First-principles data

At the r²SCAN level, CrPt2In [P4/mmm, #123] shows a total magnetic moment per atom of 0.00 μB/atom. At the r²SCAN level, Ca4Mn3Zn [Pmm2, #25] (under 4.5 GPa) shows a total magnetic moment per atom of 1.39 μB/atom. According to r²SCAN, HfFeAs [P-62m, #189] (remark: not the ground state) has a total magnetic moment per atom of 0.50 μB/atom. Experimentally, FeCoRuGe (F-43m) has a saturation moment per atom of 1.25 μB (5 K, isothermal magnetisation). At the HSE06 level, FeCoRuGe [P3m1] (P3m1 order with 67% unlike pairs) shows a total magnetic moment per atom of 1.25 μB/atom. At the PBEsol level, Cd3MnTe4 [R3m, #160] shows a total magnetic moment per atom of 0.62 μB/atom. Experimentally, unstrained Fe0.5Ni0.5 (alloy, Fm-3m) has a saturation moment per atom of 1.69 μB (experimental value quoted from Swartzendruber et al.). According to mBEEF, FeNi [Pmma, #51] (same cell size and shape as FePd) has a total magnetic moment per atom of 1.91 μB/atom. At the r2SCAN+rVV10 level, Fe2CoPt3 [P2/m] shows a total magnetic moment per atom of 1.62 μB/atom. According to N12, Cd2CoHgTe4 [Pmm2, #25] has a total magnetic moment per atom of 0.00 μB/atom. According to SCAN, nickel oxide [I4/mmm, #139] (remark: not the ground state) has a total magnetic moment per atom of 1.00 μB/atom. At the PBEsol level, Fe7Co2 [P-3m1, #164] (biaxially strained by +1.5% in the (0001) plane) shows a total magnetic moment per atom of 2.31 μB/atom. According to HSE06, Mn2IrRh2PtAl2 [P-4m2, #115] (P-4m2 ordering, 33% unlike pairs) has a total magnetic moment per atom of 1.18 μB/atom. According to PBEsol, TaCoAg2Al4 [P4/mmm, #123] has a total magnetic moment per atom of 0.21 μB/atom.